DFT results

Calculations on wurtzite ZnSe [P63mc] with HSE06@PBE yield a calculated bandgap of 2.33 eV. In the lab, it shows a band gap of 2.8 eV (wurtzite). With r²SCAN+rVV10, we obtain for a sheet of W2S3Se a calculated bandgap of 1.85 eV. With PBE0@PBE, we obtain for Bi2SSeTe [R3m] a calculated bandgap of 0.77 eV. With GW (G0W0 from PBE), we obtain for GeSi2 [P-3m1] (+3.6% biaxial strain in the (0001) plane) a calculated bandgap of 0.60 eV. With DFT-HSE06, we obtain for hafnium chromium nitride (Hf3CrN4) [Pm-3m] a calculated bandgap of 0.00 eV. Calculations on Al5C3N [P63/mmc] (+2% [0001] uniaxial strain) with PBE0@PBE yield a calculated bandgap of 2.99 eV. Measurements on unstrained Al5C3N (alloy, P63/mmc) find a band gap of 2.2 eV. Calculations on SiC [Amm2] with DFT-PBE yield a calculated bandgap of 0.00 eV. When SiC (3C) is measured, the band gap is 2.3 eV (indirect; same value listed for 0 K and room temperature). With PW91, we obtain for stannite CuZn2InS4 [I-42m] a calculated bandgap of 0.89 eV. Calculations on Ge3Si2 [R3m] (+3% biaxial strain in the (100) plane) with DFT-HSE06 (remark: doubtful: the step to a band edge, which was taken from another method's bands, may not hold here) yield a calculated bandgap of 0.39 eV. In the lab, Si0.4Ge0.6 (alloy, amorphous) shows an optical gap of 1.41 eV (film, hydrogenated alloy). With DFT-PBE, we obtain for Zr2VCN2 [Immm] a calculated bandgap of 0.00 eV. With DFT-PBEsol, we obtain for AlGa2As2Sb [Cm] (remark: doubtful: the gap is so narrow that the bands may be crossed or inverted) a calculated bandgap of 0.03 eV. Calculations on tungsten platinum sulfide (WPtS4) [C2/m] (external pressure of 3 GPa) with HSE03 yield a calculated bandgap of 0.71 eV. With DFT (LDA), we obtain for GaIn3Se3S [P3m1] a calculated bandgap of 0.19 eV. Calculations on tin germanide (SnGe) [I-4m2] (+2.4% [110] uniaxial strain) with SCAN yield a calculated bandgap of 0.00 eV. Calculations on a two-dimensional crystal of tantalum vanadium niobium sulfide (TaVNb2S8) with WC yield a calculated bandgap of 0.00 eV. With HSE06@PBE, we obtain for indium yttrium aluminum nitride (InY2AlN4) [P3m1] ((0001) biaxial strain, ε = -1%) a calculated bandgap of 2.13 eV.